| Formula | Symmetry | Theory | Average volume per atom [A^3/atom] | experiment |
|---|---|---|---|---|
| half-Heusler LuNiSb | - | r2SCAN+rVV10 | 20 | volume 20.04 Å³/atom (diffraction) |
| Ca2MnN3 | C2/c | PBE | 19 | - |
| CuF2·2H2O | C2/m | r2SCAN+rVV10 | 8 | - |
| Hf2IrGe | Pmmn | PBE | 19 | - |
| FePdCl6 | C2 | r2SCAN+U+rVV10 | 28 | - |
| MnFeF6 | C2/c | r²SCAN | 17 | - |
| TaFeCo2 | Fm-3m | r²SCAN | 13 | - |
| Sc3Zr5Co4Si8 | Pm | r²SCAN | 16 | - |
| CaLuY3Si3O13 | P63 | r²SCAN | 12 | - |
| SrThO3 (strontium thorate) | Pnma | r²SCAN | 17 | - |
| Ho5Tl3 | Cmmm | r²SCAN | 28 | - |
| Tc2OsC | P-3m1 | r²SCAN | 12 | - |